First-principles data

At the DFT-PBEsol level, sodalite-type tetracalcium trialuminate shows an a of 8.785 Å. In experiments on it, a = 8.821 Å (powder diffraction). At the mBEEF level, a (101̄0) slab of Cd3 S1 Se1 Te1 (space group P6₃mc, hexagonal) (film 7.5 angstroms in thickness) shows a calculated E_g (direct) of 1.432 eV. According to r2SCAN+D3(BJ), a sheet of NbReS4 (space group P-1) (2 layers) has a DOS near E_F (about ±0.2 eV) of 0.269 states/eV per atom. According to hybrid DFT (HSE06), a neutral Co-on-Al antisite (next to 2 Al, 5 Co and 3 Cu) in Co-Cu-Al compound Co₂Cu₂Al₃ (space group Cm, monoclinic) (35 atoms per supercell, pure elements as reference) (remark: doubtful: it includes the strain energy of another functional's geometry) has an energy of formation of 0.01 eV. According to hybrid DFT (HSE06), willemite-type zinc germanate has an electron effective mass m* of 0.32 m₀. At the TASK level, a Cd atom occupying a Sn lattice site in Mn-Co-Sn compound MnCo₂Sn (space group Fm3̄m, cubic) (x_Cd = 25%) shows a DOS near E_F (about ±0.4 eV) of 0.694 states/eV per atom, a degree of spin polarisation around E_F of -41.97 %, a total magnetic moment per cell of 22.81 μ_B and a largest atomic spin magnetic moment of 3.660 μ_B. According to DFT (r2SCAN), lithium strontium zinc fluoride (LiSrZnF₆) (space group P312, trigonal) has a ΔH_f of -2.93 eV atom⁻¹. At the mTASK level, a neutral Pd-on-Te antisite in PdCr2Te4 (space group I41/amd) (28-atom cell) shows a DOS near E_F (about ±0.4 eV) of 0.486 states/eV per atom, a degree of spin polarisation around E_F of -15.99 %, a total magnetic moment per cell of 25.21 μ_B and a largest atomic spin magnetic moment of 3.765 μ_B. According to DFT (r2SCAN), a (110) surface slab of Rh-Pt-Ni-Al compound RhPt₂Ni₂Al₅ (ca. 8 Å thick, in the ordered crystal's own setting) has a calculated energy band gap of 0.00 eV. At the PET-OMat-S (machine-learned potential) level, a P atom occupying a Ge lattice site (next to 4 Si) in ordered Sn₀.₂₅Si₀.₂₅Ge₀.₅ (space group P4̄m2, tetragonal) (1 of 16 replaced) shows a substitutional energy of 0.20 eV. At the hybrid DFT (HSE06) level, a Zn atom occupying a Sn lattice site (next to 3 Cu and 3 Ni) in Ni-Au-Cu-Sn compound Ni₂AuCuSn₄ (space group P3̄m1, trigonal) (1 of 16 replaced) shows a substitutional energy of 0.67 eV. At the hybrid DFT (HSE06) level, a (110) film of Hf2MnRh (about 9 Å thick) (remark: doubtful) shows a work function of 4.10 eV.